Computed values

Y2PCl3 (P4/mmm) / GGA-PBEsol (remark: doubtful) / density of states within about 0.4 eV of the Fermi level 0.222 states/eV per atom
Ge2SnSiO8 (Immm), neutral missing germanium atom (V_{Ge}), 36-atom cell, from the pure elements / RPBE (remark: doubtful: it includes the strain energy of another functional's geometry) / formation energy 10.5 eV
GaAl3As3Bi (R3m), zinc substituting for gallium (Zn_{Ga}), 1 in 4 / PET-OMAD-S (machine-learned potential) / substitution energy 0.2 eV
InGaN2(010) (Cm), 6.8 Å film / GGA-PBE / ionization energy 5.5 eV
Hf2Zr2CN3 (R-3m), tin substituting for zirconium (Sn_{Zr}), 1 in 8 / r²SCAN / substitution energy 6.6 eV
RuRhAl2(110) (P4/mmm), 8.4 Å film / r²SCAN / surface energy 2.4 J/m²
InSb3Se3Te3 (Cm) / MACE-MPA-0+D3(BJ) (machine-learned potential) / shear modulus (Hill average) 14.61 GPa / Young's modulus (Hill average) 38.57 GPa / Poisson's ratio (Hill average) 0.320
CuAu-ordered AlGaN2 (P-4m2), sulfur substituting for nitrogen (S_{N}), 1 in 16 / GGA-PBE / lattice constant a 3.213 Å / lattice constant c 4.530 Å / mean distance from the doped site to its 4 nearest neighbours 2.304 Å / change in volume per atom 4.468 %
hcp titanium(11-20), 8.7 Å film / GGA-PBEsol / calculated band gap 0.0 eV; vs experiment: bulk Ti (P63/mmc): band gap 0 eV (a metal, no gap)
TiSn2O6 (C222) / GGA-PBE / calculated band gap 2.8 eV
ScPdZnAl(110) (F-43m), 6.8 Å film / DFT-LDA / density of states within about 0.2 eV of the Fermi level 0.641 states/eV per atom
SnGeS2 (P21/m), nanosheet, 2 layers / rev-vdW-DF2 / hole mass (harmonic mean over directions) 0.430 m_e
ScAlO3 (R32) / MACE-MPA-0 (machine-learned potential) / formation energy -3.3 eV per atom
RhCo (P-6m2) / GGA-PBEsol / formation energy 0.1 eV per atom
RuNiGe2(110) (P4/mmm), 6.4 Å film / r²SCAN / calculated band gap 0.0 eV
2H-silicon carbide, neutral antisite carbon on the silicon sublattice (C_{Si}), 36-atom cell / HSE06@PBE / calculated widest gap near the Fermi level 3.180 eV / calculated gap between filled and empty levels 3.180 eV; vs experiment: undoped SiC (2H, P63mc): band gap 3.3 eV (indirect)